Task: estimate the DFT-r2SCAN result for Fe3Pt4Cu intermetallic (P4/mmm).
Answer: V/N 13.8 Å3/atom

Task: estimate the HSE06+TS (on r2SCAN+rVV10's structures) result for CrSiTe3 (R-3) (scheme: MBD-FI, parts: layers).
Answer: HSE06 exfoliation energy E_exf with TS dispersion correction 20.33 meV/Å^2

Task: estimate the r2SCAN+U result for the calcium vanadium oxide CaVO2 (R-3m).
Answer: formation energy per atom -2.71 eV atom⁻¹

Q: What does r2SCAN+rVV10 give for the neutral Mg vacancy in cesium magnesium telluride Cs2MgTe2 (Ibam)?
A: The vacancy-induced change in total magnetic moment is 2 μ_B.

Task: estimate the DFT-HSE06 result for the silver cadmium gallium sulfide AgCd2GaS4 (I-42m).
Answer: theoretical VBM–CBM gap 2.09 eV
As measured, AgCd2GaS4 (Pmn21) has a band gap of 2.28 eV (single crystal, 297 K, optical absorption edge).

Task: estimate the DFT-r2SCAN result for the neodymium niobium silicide Nd2Nb3Si4 (P2_1/c).
Answer: average vacancy-set energy 2.66 eV

Q: What does DFT-r2SCAN give for C49 HfSi2(021)?
A: The work function is 4.82 eV.
Experiment gives HfSi2 (Cmcm) a work function of 4.51 eV (298 K).

Q: What does DFT-r2SCAN give for CdZn2 intermetallic (Fm-3m)?
A: The formation energy per atom is 0.23 eV atom⁻¹.

Q: What does DFT-r2SCAN give for ZrRh31 intermetallic (Pm-3m) (spin polarization neglected)?
A: The mass density is 12.24 g cm⁻³, the cohesive energy is 5.49 eV atom⁻¹ and the density of states at the Fermi energy is 1.242 per eV per atom.

Q: What does the study of a defect (r2SCAN, against HSE06's band edges) give for Li at the Sc position in scandium niobium oxide Sc11Nb3O24 (P1)?
A: The defect formation energy at mid-gap under the most favorable growth conditions is 1.08 eV.

Task: estimate the DFT-r2SCAN result for Zr6CN2(131) (C2/m).
Answer: surface energy σ 1.74 J/m²

Q: What does DFT-r2SCAN give for the hafnium zirconium nitride Hf2Zr3N4 (P-3m1)?
A: The theoretical VBM–CBM gap is 0.00 eV.

Q: What does r2SCANh give for Sn8TaNb7O28 (Cm)?
A: The theoretical Eg^SOC is 2.52 eV, the mass density is 5.94 g cm⁻³ and the ΔE vs. competing phases is 113 meV per atom.

Task: estimate the DFT-r2SCAN result for Mn2Ag3 (P4/m).
Answer: maximum local magnetic moment 4.27 μ_B, magnetic polarization J 0.00 T, magnitude of the spin polarization at the Fermi level 0.00 % and energy of the lowest non-ferromagnetic order relative to the ferromagnetic state -46 meV per magnetic atom

Task: estimate the DFT-r2SCAN result for the (10-10) surface of Lu2Ni3Si (P63/mmc) (no spin).
Answer: surface energy σ 1.75 J/m²

Task: estimate the DFT-r2SCAN result for the palladium copper silicide Pd4Cu3Si (Fmmm) (spin polarization neglected).
Answer: mass density 10.17 g cm⁻³, cohesive energy 4.41 eV atom⁻¹ and density of states at the Fermi energy 0.281 per eV per atom

Q: What does DFT-r2SCAN give for the (110) surface of Hf5Si4 (P41212)?
A: The work function is 4.42 eV.

Task: estimate the DFT-r2SCAN result for RbCoNiAl9 intermetallic (P-6m2).
Answer: formation energy per atom -0.30 eV atom⁻¹

Task: estimate the r2SCAN+rVV10 result for Cs3Mg2Cl7 (I4/mmm).
Answer: mass density 3.37 g cm⁻³, ΔE vs. competing phases 5 meV per atom and cohesive energy 3.61 eV atom⁻¹

Q: What does r2SCAN+rVV10 give for the (001) facet of nickel platinum telluride NiPt2Te2 (C2/c) (spin polarization neglected)?
A: The work function is 4.75 eV.

Q: What does PBE0 give for the calcium magnesium platinum oxide Ca7Mg4PtO12 (P3m1)?
A: The formation energy per atom is -2.60 eV atom⁻¹.

Task: estimate the DFT-r2SCAN result for a neutral N vacancy in Ca3Ga2N4 (C2/c).
Answer: vacancy-induced change in total magnetic moment 1 μ_B

Task: estimate the Slack's formula on r2SCAN+U's elastic constants result for Ni2AlO2(BO3) (Pbam).
Answer: lattice thermal conductivity estimated with the Slack equation at 300 K 6.0 W/m-K

Task: estimate the r2SCAN+rVV10 result for Bi2GeTe4(0001) (R3m).
Answer: surface energy σ 0.17 J/m²